Simulation summary

| Formula | Symmetry | Case | Method | Remark | Result | expt. |
|---|---|---|---|---|---|---|
| CoTi<sub>2</sub>Si<sub>2</sub> | C2/m | - | GGA-PBEsol | - | volume 13.6 Å³/atom | - |
| Zn4S2SeTe | Pm | -1.6% biaxial strain in the (001) plane | PET-OMAD-S (machine-learned potential) | - | energy relative to the unstrained cell 4.224 meV/atom; mean in-plane stress, positive in tension -1.921 GPa | - |
| Hg<sub>2</sub>Cd<sub>6</sub>S<sub>7</sub>Se | P3m1 | +1% isotropic strain within the (11-20) plane | GGA-PBEsol | - | computed band gap 0.16 eV | - |
| dicobalt germanide | Pnma | under uniaxial strain of -1.6% in the [010] direction | GGA-PBEsol | - | magnetic moment 0.26 μB/atom | - |
| Ni7AgCuSn3 | Imm2 | - | HSE | - | density of states within about 0.4 eV of the Fermi level 0.409 states/eV per atom | - |
| Mn<sub>4</sub>Pt<sub>2</sub>ZnCu | C222 | - | BEEF-vdW | doubtful: it includes the strain energy of another functional's geometry | formation energy -0.29 eV/atom | - |
| RuRhCo | Pmm2 | - | PET-OMat-S (machine-learned potential) | - | bulk modulus 189 GPa | - |
| Na<sub>2</sub>SnSeTe | P2<sub>1</sub>/m | - | r2SCAN50 | - | computed band gap 3.12 eV | - |
| PbSiOSe2 | P212121 | - | r²SCAN | - | formation energy -1.29 eV/atom | - |
| Rb<sub>2</sub>Pb<sub>2</sub>AsP | R3m | - | HSE | - | electron effective mass 0.21 m_e | - |
| Al<sub>5</sub>Ga<sub>2</sub>P<sub>6</sub>As | R3m | pressurized to 2 GPa | HSE | - | change in volume -2.151 % | - |
| Na2NiS2 | Ibam | - | optB88-vdW | not the ground state | density of states within about 0.2 eV of the Fermi level 0.679 states/eV per atom; spin polarisation near the Fermi level 20.02 %; largest spin moment on one atom 0.751 μB | - |
| SbGaBr6 | R-3 | - | HSE | - | computed band gap 2.12 eV | - |
| CuInSeS | P1 | P1 order with 58% unlike pairs | LDA | doubtful: it includes the strain energy of another functional's geometry | formation energy -0.48 eV/atom | - |
| K<sub>3</sub>Li<sub>2</sub>Nb<sub>5</sub>O<sub>15</sub> | P4/mbm | - | GGA-PBEsol | - | hole mass (harmonic mean over directions) 1.978 m_e | - |
| LaSc2ZnN | P4/mmm | - | GGA-PBEsol | - | density 5.248 g/cm³; mean distance to the nearest neighbour 2.452 Å; lattice constant a 4.430 Å; lattice constant c 4.969 Å; mean distance from the La site to its 2 nearest neighbours 2.485 Å | - |
| Zn4S3Te | R3m | at 4 GPa | Stillinger-Weber (force field) | - | volume 21.5 Å³/atom | - |
| 2H-tungsten ditelluride | P6<sub>3</sub>/mmc | pressurized to 1 GPa | rev-vdW-DF2 | - | computed smallest direct gap 1.030 eV | - |
| ScNi<sub>5</sub> | P6/mmm | - | vdW-DF-C09 | doubtful: it includes the strain energy of another functional's geometry | formation energy -0.27 eV/atom | - |
| Mn<sub>2</sub>GeSe<sub>4</sub> | I-42m | under uniaxial strain of -1.6% in the [001] direction | r²SCAN | doubtful: it relaxed to a cell whose proportions differ from the given one's by over 8% | computed band gap 1.64 eV | - |
| Hf<sub>3</sub>VS<sub>2</sub>Se<sub>6</sub> | P3m1 | - | HSE06+D3(BJ) | doubtful | computed band gap 0.26 eV | - |
| carbonyl sulfide | R3m | - | r2SCAN+D3(BJ) | - | elastic constant C33 31.09 GPa; elastic constant C44 2.46 GPa; Poisson's ratio (Hill average) 0.258 | - |
| CdSiP2 | I-42d | -0.8% uniaxial strain along [110] | GGA-PBEsol | - | electron effective mass 0.34 m_e | - |
| Ta<sub>2</sub>NbSbO<sub>10</sub> | Pm | - | PBE0@PBE | - | computed band gap 4.30 eV | - |
| Ga<sub>5</sub>H<sub>9</sub> | I4mm | - | HSE06+D3 | - | computed smallest direct gap 3.518 eV; median energy of the optical transitions 6.521 eV | - |
| InSc2AlO5 | P3m1 | - | rev-vdW-DF2 | - | formation energy -2.89 eV/atom | - |
| carbon dioxide | P4<sub>2</sub>/mnm | - | vdW-DF | - | volume 14.7 Å³/atom | CO2 (Pa-3): volume 14.82 Å³/atom (150 K, diffraction) |
| Sr2Cu3O5 | Cmmm | - | LDA | - | computed band gap 0.00 eV | - |
| YSc3O6 | R-3 | - | r²SCAN | - | onset of strong absorption (10 per μm) 4.986 eV; reflectance at 589 nm 12.12 %; refractive index at 589 nm 2.068; extinction coefficient at 589 nm 0.000; refractive index at 193 nm 2.521 | - |
| Zr<sub>6</sub>FeCd<sub>5</sub> | Immm | pressurized to 6 GPa | r2SCAN+SOC | - | density of states within about 0.4 eV of the Fermi level 0.643 states/eV per atom | - |
| CuS<sub>2</sub>C<sub>2</sub>O<sub>6</sub>H<sub>6</sub> | P-1 | - | r2SCAN+D3(BJ) | - | volume 11.1 Å³/atom | - |
| TiNiCu<sub>2</sub> | F-43m | - | HSE | - | volume 12.5 Å³/atom | - |